Calculated properties

Li3Mn2Ni5O12 (C2) was studied in r2SCAN meta-GGA, where its highest spin magnetic moment among all atomic sites equals 2.960 μ_B. Within DFT (PBEsol), rhombohedral NiBaSe₂ (R-3m) is found to have a highest spin magnetic moment among all atomic sites of 1.111 μ_B. hexagonal FeI₃O₉ (P6₃) was studied in PBEsol+U (remark: not the ground state), where its highest spin magnetic moment among all atomic sites equals 4.252 μ_B. Experimentally, it has an ordered moment of 4.08 μB (for Fe, 1.6 K, neutron powder diffraction). Within DFT-LDA, hexagonal CeH₃O₃ (P6₃/m) is found to have a highest spin magnetic moment among all atomic sites of 1.036 μ_B. monoclinic MnCdTe₂ (Cm) was studied in DFT-LDA, where its highest spin magnetic moment among all atomic sites equals 4.026 μ_B. tetragonal Al₂FeO₄ (I4₁/amd) was studied in r2SCAN meta-GGA, where its highest spin magnetic moment among all atomic sites equals 3.570 μ_B. Within DFT-LDA, monoclinic CrAgO₂ (C2/m) ((010)-plane biaxial strain: +0.75%) is found to have a highest spin magnetic moment among all atomic sites of 2.821 μ_B. Within WC, monoclinic VTiHf₂O₈ (P2/m) ([001], [010] shear strain component = +4.5%) is found to have a highest spin magnetic moment among all atomic sites of 0.979 μ_B. Within PBE+U, orthorhombic CrRb₂O₃ (Cmce) is found to have a highest spin magnetic moment among all atomic sites of 1.920 μ_B. Within DFT (PBEsol), a sheet of H2FeO2 is found to have a highest spin magnetic moment among all atomic sites of 3.607 μ_B. Within r2SCAN meta-GGA, cubic CrKF₃ is found to have a highest spin magnetic moment among all atomic sites of 3.811 μ_B. Experiment gives CrKF3 (C2/m) an ordered moment of 3.34 μB (for Cr, at 10 K, by neutron diffraction, on a polycrystal). cubic FeBaO₃ (Pm-3m) (↑↓↑↓ spin stacking of (001) planes) was studied in HSE06 hybrid DFT, where its highest spin magnetic moment among all atomic sites equals 3.477 μ_B. trigonal ReMo₂TiS₈ (P3m1) was studied in PBE+D3(BJ), where its highest spin magnetic moment among all atomic sites equals 0.276 μ_B. monoclinic VMn₂BiO₇ (Cm) ((001)-plane biaxial strain: +2%) was studied in LAK, where its highest spin magnetic moment among all atomic sites equals 3.778 μ_B. cubic VMg₂O₄ (Fd-3m) (FM state) was studied in PBE+U, where its highest spin magnetic moment among all atomic sites equals 1.162 μ_B. Within DFT (PBEsol), orthorhombic AlNiNa₂F₇ (Imma) ([100], [001] shear strain component = +2.4%) is found to have a highest spin magnetic moment among all atomic sites of 1.648 μ_B, a strain energy of 0.676 meV atom⁻¹ and a tangential stress of 0.739 GPa. Experiment gives unstrained AlNiNa2F7 (phase not stated) an ordered moment of 1.1 μB (for Ni, 4.2 K, neutron diffraction). orthorhombic CoHf₂GeSi₃ (Cmcm) was studied in DFT (PBE), where its highest spin magnetic moment among all atomic sites equals 0.000 μ_B. Within PBE+U, trigonal Ni₂Li₂B₂O₇ (P-31c) is found to have a highest spin magnetic moment among all atomic sites of 2.050 μ_B. Within PW91+U, tetragonal Ta₂MnO₆ (P4₂/mnm) is found to have a highest spin magnetic moment among all atomic sites of 4.470 μ_B. MgMn5S3Se3 (P3m1) (-1.5% biaxial strain in the (10-10) plane) was studied in DFT (PBE), where its highest spin magnetic moment among all atomic sites equals 4.391 μ_B, its strain energy equals 2.320 meV atom⁻¹ and its average in-plane stress (tensile positive) equals -0.969 GPa. orthorhombic MnScRbF₆ (Imma) was studied in PBE+U, where its highest spin magnetic moment among all atomic sites equals 4.670 μ_B. rhombohedral MnCs₂Se₂O₆ (R-3m) was studied in PBE+U, where its highest spin magnetic moment among all atomic sites equals 4.650 μ_B. Within PBEsol+U, CdMnO3 (I4/mcm) is found to have a highest spin magnetic moment among all atomic sites of 2.758 μ_B. orthorhombic Ni₂Li₂F₇ (Ima2) was studied in PBE+U, where its highest spin magnetic moment among all atomic sites equals 2.320 μ_B. Sr2CoGeSi2 (Fmmm) was studied in DFT (PBE), where its highest spin magnetic moment among all atomic sites equals 0.820 μ_B. cubic CrTlK₂F₆ (Fm-3m) was studied in r2SCAN meta-GGA, where its highest spin magnetic moment among all atomic sites equals 2.880 μ_B. Within WC, tetragonal RuSrO₂S (P4/mmm) (remark: doubtful) is found to have a highest spin magnetic moment among all atomic sites of 0.320 μ_B. Within DFT (PBE), orthorhombic Mn₂LiAgO₄ (Pmm2) (in the NaLiMn₂O₄ lattice) is found to have a highest spin magnetic moment among all atomic sites of 3.624 μ_B. Within DFT (PBEsol), α-VNaO₂ ((001)-plane biaxial strain: -1.5%) (remark: not the ground state) is found to have a highest spin magnetic moment among all atomic sites of 1.616 μ_B, a strain energy of 3.903 meV atom⁻¹ and an average in-plane stress (tensile positive) of -2.236 GPa. When unstrained VNaO2 (C2/m) is measured, the ordered moment is 0.98 μB (powder, for V). Within DFT (PBE), monoclinic MnCd₂MgS₄ (Pm) ([100], [001] shear strain component = +3.6%) is found to have a highest spin magnetic moment among all atomic sites of 4.192 μ_B. monoclinic CuVCl₂F (C2/m) (3 GPa) was studied in revTPSS, where its highest spin magnetic moment among all atomic sites equals 2.473 μ_B. trigonal MnInRb₂F₆ (P-3m1) was studied in PBE+U, where its highest spin magnetic moment among all atomic sites equals 4.660 μ_B.